[hybrid DFT (HSE06)] Sr6Lu17AgO32 (P1): ρ = 8.82 g/cm³, energy relative to competing phases = 37 meV per atom
[DFT (r2SCAN)] CsCl-type IrGa: shear elastic modulus = 69 GPa, elastic modulus (E) = 190 GPa
[r2SCAN+rVV10] rock salt gallium(III) nitride (Fm-3m, no. 225): volume per atom = 9.3 Å³/atom; vs measured: GaN (P63mc): volume = 11.52 Å³/atom (diffraction)
[hybrid DFT (HSE06)] CaAlBO4 (I-4, no. 82): theoretical smallest valence-to-conduction band separation at the same k-point = 7.39 eV
[r2SCAN+U] Fe2O3 (P42/ncm): magnetization M = 0.00 μB per atom; vs measured: Fe2O3 (γ (maghemite), cubic): saturation moment per atom = 0.48 μB
[r2SCAN+rVV10] Pt3Tl2 (P6_3/mmc, no. 194): enthalpy of formation = -0.15 eV atom⁻¹
[PBEsol+DMFT at 600 K, paramagnetic] palladium(II) fluoride (PdF2) (I4_1/amd, no. 141), double counting: following, kelvin: 600: Eg (DMFT, paramagnetic) = 3.7 eV, DMFT long-time local moment along one axis in the paramagnetic state, maximum over sites = 1.9 μB, maximum DMFT instantaneous local moment √⟨m_z²⟩ = 1.90 μB
[DFT (r2SCAN)] K2U3O9 (P4mm, no. 99): magnetization M = 0.00 μB per atom
[GW (G0W0@r2SCAN)] ZnBe3O4 (Pmn2_1, no. 31): theoretical band gap = 7.60 eV
[r2SCAN+U] Li5Fe4O9 (C2/m, no. 12): theoretical smallest valence-to-conduction band separation at the same k-point = 1.02 eV
[r2SCAN+rVV10] PbCdTeO6 (P4_2nm, no. 102): magnetization M = 0.00 μB per atom
[r2SCAN+D3] LaSb3F12 (Cm, no. 8): enthalpy of formation = -2.95 eV atom⁻¹